{"compound": "tetragonal Hf₃GeO₈", "space_group": "P4/mmm, #123", "method": "PBE+U", "remark": "doubtful: the gap is so narrow that the bands may be crossed or inverted", "calculated energy band gap [eV]": 0.07}
{"compound": "orthorhombic HfMoO₅", "space_group": "Pmn2₁, #31", "system": "2 GPa", "method": "HSE06@PBE", "calculated energy band gap [eV]": 2.39}
{"compound": "In5GaP6", "space_group": "P31m", "method": "PBE", "calculated energy band gap [eV]": 0.59}
{"compound": "ZrSnS4", "space_group": "Imma", "method": "PBEsol", "calculated energy band gap [eV]": 0.17}
{"compound": "monoclinic Cd₃SSeTe", "space_group": "Cm, #8", "method": "HSE06", "calculated energy band gap [eV]": 0.84}
{"compound": "rhombohedral molybdenum(IV) sulfide", "system": "2 GPa", "method": "TPSS", "calculated energy band gap [eV]": 0.62}
{"compound": "monoclinic LaSb₃O₈", "space_group": "Cm, #8", "system": "in the unit cell of LaBi₃O₈", "method": "PBEsol", "calculated energy band gap [eV]": 1.17}
{"compound": "monoclinic VTiNbO₆", "space_group": "Cm, #8", "system": "+3% biaxial strain parallel to (001)", "method": "HSE06", "calculated energy band gap [eV]": 2.29}
{"compound": "BaCa2Ti3O9", "space_group": "Cmmm", "system": "at 4.5 GPa", "method": "LDA", "calculated energy band gap [eV]": 1.79}
{"compound": "orthorhombic RbLuSn₂O₆", "space_group": "Amm2, #38", "system": "1.5 GPa", "method": "HSE06@PBE", "calculated energy band gap [eV]": 3.06}
{"compound": "trigonal GaAlBN₃", "space_group": "P3m1, #156", "system": "8 GPa", "method": "PBE+SOC", "calculated energy band gap [eV]": 2.94}
{"compound": "orthorhombic Pb₃CdSn₂Te₆", "space_group": "Amm2, #38", "method": "revTPSS", "calculated energy band gap [eV]": 0.00}
{"compound": "In3Ag5O4", "space_group": "Pm", "system": "at 4 GPa", "method": "PBEsol", "calculated energy band gap [eV]": 0.00}
{"compound": "Zr2CO", "space_group": "R-3m", "system": "at 7.5 GPa", "method": "revPBE", "calculated energy band gap [eV]": 0.00}
{"compound": "trigonal Cd₅ZnTe₆", "space_group": "P3m1, #156", "method": "PBE0@PBE", "calculated energy band gap [eV]": 2.28}
{"compound": "tetragonal AgScSe₂", "space_group": "I4₁/amd, #141", "system": "+2% strain applied along the [110] axis", "method": "AM05", "calculated energy band gap [eV]": 0.18}
{"compound": "trigonal Mo₂S₂SeTe", "space_group": "P3m1, #156", "method": "GW (G0W0 from PBEsol)", "remark": "doubtful: the step to a band edge, which was taken from another method's bands, may not hold here", "calculated energy band gap [eV]": 0.78}
{"compound": "rhombohedral RbLaS₂", "space_group": "R-3m, #166", "method": "PBE", "calculated energy band gap [eV]": 2.62, "observed": "RbLaS2 (R-3m): band gap = 3.84 eV (doped, band edge in photoluminescence excitation)"}
{"compound": "rhombohedral Sb₂CS", "space_group": "R3m, #160", "method": "HSE06+D3(BJ)", "calculated energy band gap [eV]": 0.00}
{"compound": "trigonal BaMg₂Sb₂", "space_group": "P-3m1, #164", "method": "GW (G0W0 from PBEsol)", "calculated energy band gap [eV]": 1.44}
{"compound": "monoclinic Sn₂GeSiO₈", "space_group": "Pm, #6", "system": "+1.5% biaxial strain parallel to (001)", "method": "HSE06@PBE", "calculated energy band gap [eV]": 2.75}
{"compound": "monoclinic ScYAl₂N₄", "space_group": "Pm, #6", "system": "in the unit cell of ScInAl₂N₄", "method": "GW (G0W0 from PBE)", "calculated energy band gap [eV]": 3.29}
{"compound": "YGa3Te4", "space_group": "I422", "method": "r²SCAN", "calculated energy band gap [eV]": 0.00}
{"compound": "tetragonal PbSi₂N₄", "space_group": "I-42d, #122", "method": "GLLB-SC", "calculated energy band gap [eV]": 1.77}